{"compound": "CdRb2S4Sn", "space_group": "I-42m, No. 121", "method": "HSEsol", "remark": "without LO-TO splitting", "highest zone-center phonon [cm⁻¹]": 364}
{"compound": "orthorhombic perovskite yttrium indium oxide", "lab value": "YInO3 (P63cm): highest zone-centre phonon 611 cm⁻¹ (powder, 295 K, Raman)", "method": "HSE", "remark": "without LO-TO splitting", "highest zone-center phonon [cm⁻¹]": 641}
{"compound": "Mo2O6Sc", "space_group": "P21/c, No. 14", "method": "HSE", "remark": "without LO-TO splitting", "highest zone-center phonon [cm⁻¹]": 817}
{"compound": "AsCuK2", "space_group": "Cmcm, No. 63", "method": "HSEsol", "remark": "without LO-TO splitting", "highest zone-center phonon [cm⁻¹]": 283}
{"compound": "θ-Al2O3", "space_group": "C2/m", "lab value": "Al2O3 (corundum, R-3c): highest zone-centre phonon 751 cm⁻¹ (ceramic, Raman backscattering)", "method": "r²SCAN", "remark": "without LO-TO splitting", "highest zone-center phonon [cm⁻¹]": 843}
{"compound": "Ba2Li3N4Nb", "space_group": "C2/c, No. 15", "method": "r2SCANh", "remark": "without LO-TO splitting", "highest zone-center phonon [cm⁻¹]": 826}
{"compound": "Ge2O7Sr3", "space_group": "I4/mmm, No. 139", "method": "r2SCANh", "remark": "without LO-TO splitting", "highest zone-center phonon [cm⁻¹]": 694}
{"compound": "FeSi-type ruthenium monosilicide", "method": "r2SCAN0", "remark": "without LO-TO splitting", "highest zone-center phonon [cm⁻¹]": 467}
{"compound": "CuK2Se4Ta", "space_group": "Fddd, No. 70", "method": "r2SCAN+rVV10", "remark": "without LO-TO splitting", "highest zone-center phonon [cm⁻¹]": 295}
{"compound": "Ba3La4O9", "space_group": "R3, No. 146", "method": "r²SCAN", "remark": "without LO-TO splitting", "highest zone-center phonon [cm⁻¹]": 595}
{"compound": "Ba3Nb2O9Sr", "space_group": "P-3m1, No. 164", "method": "r²SCAN", "remark": "without LO-TO splitting", "highest zone-center phonon [cm⁻¹]": 829}
{"compound": "Al2Cu2STe3", "space_group": "C2, No. 5", "method": "r²SCAN", "remark": "without LO-TO splitting", "highest zone-center phonon [cm⁻¹]": 389}
{"compound": "TlAs3O8", "space_group": "C2/c", "method": "HSE", "remark": "without LO-TO splitting", "highest zone-center phonon [cm⁻¹]": 907}
{"compound": "disilver trioxide (Ag2O3)", "space_group": "Fdd2, No. 43", "method": "r²SCAN", "remark": "without LO-TO splitting", "highest zone-center phonon [cm⁻¹]": 578}
{"compound": "As14O24W", "space_group": "P1, No. 1", "method": "r2SCANh", "remark": "without LO-TO splitting", "highest zone-center phonon [cm⁻¹]": 1035}
{"compound": "LaLuO3", "space_group": "Pnma", "method": "r2SCANh", "remark": "without LO-TO splitting", "highest zone-center phonon [cm⁻¹]": 640}